First-principles data

| crystal | space group | case | method | result | expt. |
|---|---|---|---|---|---|
| GaAlAsSb | Pmm2 | -3% biaxial strain in the (001) plane | DFT (PBE) | lattice constant a 4.103 Å; lattice constant b 4.110 Å; lattice constant c 6.138 Å; density 4.706 g/cm³; mean distance to the nearest neighbour 2.529 Å; shortest distance from Al to its first shell of neighbours 2.492 Å | - |
| monoclinic ordered MgSn$_{0.5}$Si$_{0.5}$N$_2$ | C2 | (001) plane strained biaxially by +3.6% | r2SCAN meta-GGA | lattice constant a 10.43 Å; lattice constant b 4.871 Å; lattice constant c 8.979 Å; density 4.128 g/cm³; mean distance to the nearest neighbour 1.913 Å; shortest distance from Mg to its first shell of neighbours 2.095 Å | - |
| trigonal ordered Mg$_{0.5}$Zn$_{0.5}$S$_{0.75}$Se$_{0.25}$ | P3m1 | - | DFT (PBE) | lattice constant a 3.992 Å; lattice constant c 13.02 Å; density 3.276 g/cm³; mean distance to the nearest neighbour 2.419 Å | - |
| rhombohedral ordered Ta$_{1.5}$Nb$_{1.5}$Ge | R32 | - | DFT (PBEsol) | lattice constant a 7.228 Å; lattice constant c 8.855 Å; density 12.02 g/cm³; mean distance to the nearest neighbour 2.630 Å | - |
| BaNi2GeAs | C2/m | +2% uniaxial strain along [010] | DFT (PBEsol) | lattice constant a 11.89 Å; lattice constant b 4.231 Å; lattice constant c 8.482 Å; density 6.775 g/cm³; mean distance to the nearest neighbour 2.504 Å; shortest distance from Ba to its first shell of neighbours 3.243 Å | - |
| monoclinic ordered Sc$_{0.5}$In$_{0.5}$N | C2/m | - | DFT (PBE) | lattice constant a 10.82 Å; lattice constant b 3.270 Å; lattice constant c 5.640 Å; density 6.332 g/cm³; mean distance to the nearest neighbour 2.280 Å | - |
| tetragonal ordered SrHf$_{0.5}$Ti$_{0.5}$O$_3$ | P4/mmm | (001) plane strained biaxially by -1% | DFT (PBEsol) | lattice constant a 5.584 Å; lattice constant c 4.039 Å; density 6.562 g/cm³; mean distance to the nearest neighbour 2.124 Å; shortest distance from O to its first shell of neighbours 1.920 Å; longest distance from O to its first shell of neighbours 2.028 Å | - |
| zinc-blende ZnS | - | (111) plane strained biaxially by +1% | DFT (PBE) | lattice constant a 5.471 Å; density 3.954 g/cm³; mean distance to the nearest neighbour 2.360 Å; shortest distance from S to its first shell of neighbours 2.360 Å; longest distance from S to its first shell of neighbours 2.372 Å; strain normal to the (111) plane -0.587 % | unstrained ZnS (cubic, F-43m): density 4.08 g/cm³; unstrained ZnS (zinc blende, F-43m): a = 5.42 Å (300 K) |
| orthorhombic NbTiMoN$_3$ | Amm2 | (001) plane strained biaxially by -1.6% | r2SCAN meta-GGA | lattice constant a 2.761 Å; lattice constant b 2.863 Å; lattice constant c 15.11 Å; density 7.751 g/cm³; mean distance to the nearest neighbour 2.158 Å; shortest distance from Nb to its first shell of neighbours 2.175 Å | - |
| BiFeO3 | R3m | - | DFT (PBE) | lattice constant a 5.667 Å; lattice constant c 7.179 Å; density 7.805 g/cm³; mean distance to the nearest neighbour 1.982 Å | BiFeO3 (R3c): density 8.31 g/cm³ (polycrystal, pycnometer) |
| monoclinic ordered Si$_{0.5}$Ge$_{0.5}$ | Cm | - | DFT (PBEsol) | lattice constant a 14.59 Å; lattice constant b 3.914 Å; lattice constant c 6.776 Å; density 3.904 g/cm³; mean distance to the nearest neighbour 2.388 Å; β of the conventional cell 117.6 ° | - |
| monoclinic SnSi$_5$C$_6$ | Cm | - | r2SCAN meta-GGA | lattice constant a 11.76 Å; lattice constant b 3.149 Å; lattice constant c 7.532 Å; density 4.094 g/cm³; mean distance to the nearest neighbour 1.898 Å; β of the conventional cell 105.6 ° | - |
| CrCoAs | P4/nmm | +1.5% biaxial strain in the (001) plane | DFT-LDA | lattice constant a 3.566 Å; lattice constant c 5.786 Å; density 8.388 g/cm³; mean distance to the nearest neighbour 2.340 Å; shortest distance from As to its first shell of neighbours 2.333 Å; longest distance from As to its first shell of neighbours 2.557 Å | - |
| hexagonal InScAsI | P$\bar{6}$m2 | at 3 gigapascals | rev-vdW-DF2 | lattice constant a 3.877 Å; lattice constant c 17.41 Å; density 5.299 g/cm³; mean distance to the nearest neighbour 2.719 Å; shortest distance from I to its first shell of neighbours 3.002 Å; longest distance from I to its first shell of neighbours 3.002 Å | - |
| Si3C2Sn | P3m1 | - | rev-vdW-DF2 | lattice constant a 3.082 Å; lattice constant c 10.93 Å; density 4.195 g/cm³; mean distance to the nearest neighbour 2.035 Å; shortest distance from C to its first shell of neighbours 1.871 Å; longest distance from C to its first shell of neighbours 1.921 Å | - |
| CaMn2Sb2 | P-3m1 | at 4 GPa | DFT (PBE) | lattice constant a 4.335 Å; lattice constant c 7.285 Å; density 5.510 g/cm³; mean distance to the nearest neighbour 2.704 Å; shortest distance from Mn to its first shell of neighbours 2.601 Å; longest distance from Mn to its first shell of neighbours 2.982 Å | CaMn2Sb2 (P-3m1) at ambient pressure: a = 4.52, c = 7.456 Å (single crystal, 120 K, single-crystal XRD) |